Simulation summary

Task: estimate the r2SCAN+rVV10 result for TaNbSe in P4/nmm.
Answer: mean atomic volume 18.8 Å3/atom

Task: estimate the r²SCAN result for Li$_{3}$MnSb$_{2}$ in Ibam.
Answer: net spin moment 0.67 μB per atom

Q: What does r²SCAN give for CaMoN2 in P63mc?
A: The net spin moment is 0.00 μB per atom.

Task: estimate the r2SCAN+U fit to orders, Monte Carlo result for Cs$_{3}$Ni$_{2}$I$_{7}$ in I4/mmm (transition: Néel).
Answer: T_N (fit to magnetic configurations) 213 K

Task: estimate the a fit to the RPA's screening (on r2SCAN's bands) result for AgInS$_{2}$ in R$\bar{3}$m.
Answer: inverse screening length 1.34 Å⁻¹

Task: estimate the r2SCAN+rVV10 result for Fe$_{2}$ZrBr$_{10}$ in C2/m.
Answer: heat of formation -1.00 eV per atom

Task: estimate the r²SCAN result for CaMn$_{4}$Fe$_{3}$O$_{12}$ in Im$\bar{3}$.
Answer: mean atomic volume 9.7 Å3/atom

Q: What does r2SCANh give for wadeite-type K$_{2}$TiSi$_{3}$O$_{9}$?
A: The calculated minimum direct band gap is 4.85 eV, the volumetric mass density is 2.99 g/cm^3 and the energy above the convex hull of competing phases is -19 meV per atom.

Task: estimate the a Pourbaix diagram (r2SCAN, with tabulated energies of ions and oxides) result for Ni$_{3}$TeO$_{6}$ in R3 (pH: 14).
Answer: peak proportion of atoms other than oxygen and hydrogen passing into solution or the gas phase in the 0.6 to 1.5 V window at pH 14 100 % and volume ratio of oxygen-containing solid products to the parent phase at its least stable potential between 0.6 and 1.5 V at pH 14 0.8

Task: estimate the r2SCAN+D4 result for Pt$_{2}$TeI$_{6}$ in P$\bar{1}$.
Answer: mean atomic volume 37.7 Å3/atom

Task: estimate the r2SCAN, from the elastic constants result for TaRhSn in F$\bar{4}$3m.
Answer: polycrystalline longitudinal sound velocity 4.96 km s⁻¹, S-wave velocity V$_{S}$ of the polycrystalline aggregate 2.58 km s⁻¹ and Debye temperature θ$_{D}$ calculated from elastic constants 320 K

Task: estimate the PBE result for CsSbCl$_{6}$ in C2/c.
Answer: calculated minimum direct band gap 1.93 eV

Task: estimate the HSE06 result for LiMnO2 in C2/c.
Answer: calculated minimum direct band gap 3.08 eV

Task: estimate the PBEsol+DMFT at 600 K with a fixed double counting, paramagnetic result for YTi3Fe6Co2 in P3m1 (double counting: fixed, kelvin: 600).
Answer: paramagnetic DMFT band gap 0.0 eV, correlation-induced mass enhancement calculated with DMFT 2.2, DMFT-calculated electronic heat capacity coefficient per f.u. 124.5 mJ/(mol K²), largest dynamically screened local magnetic moment along a single axis in the paramagnetic phase (DMFT) 1.1 Bohr magnetons and maximum root-mean-square z component of the instantaneous local moment in DMFT 2.08 Bohr magnetons

Task: estimate the r2SCAN+rVV10 result for NiCoO(PO$_{4}$) in C2/c.
Answer: heat of formation -1.79 eV per atom

Q: What does r2SCAN+D4 give for P$_{3}$O$_{4}$F$_{5}$ in Cm?
A: The calculated minimum direct band gap is 5.89 eV.

Task: estimate the PBE result for C14 YOs2 in P63/mmc.
Answer: heat of formation -0.30 eV per atom
In the lab, YOs2 (P63/mmc) shows a formation enthalpy of -74.4 kJ/mol, or -0.257 eV/atom (powder, direct synthesis calorimetry at 1473 K).

Task: estimate the r2SCAN+rVV10 result for Cu3Hg2S2Cl3 in C2/m.
Answer: calculated electronic band gap 0.83 eV

Task: estimate the r²SCAN result for GdMg3Tl4 in P4/mmm.
Answer: mean atomic volume 24.7 Å3/atom

Q: What does r²SCAN give for GdZnGa in P6$_{3}$/mmc?
A: The B$_{0}$ is 77 GPa.

Task: estimate the r2SCAN+D3 result for HgAuSCl in P2$_{1}$/m.
Answer: heat of formation -0.37 eV per atom

Task: estimate the r²SCAN result for Na5Hf2F13 in C2/m.
Answer: mean atomic volume 13.1 Å3/atom
Measurements on Na5Hf2F13 (C2/m) find a volume of 13.40 Å³/atom (293 K, diffraction).

Q: What does r2SCAN+U give for CrMoO4 in I41md?
A: The current spin polarization along the optimal direction is 0.0 %, the maximal altermagnetic spin-splitting energy is 0.00 eV, the average altermagnetic spin splitting is 0.000 eV and the energy of the lowest non-altermagnetic order relative to the lowest altermagnetic order is -37.6 meV per magnetic atom.

Q: What does r²SCAN give for AgAl3Te5 in C2221?
A: The mean atomic volume is 31.5 Å3/atom.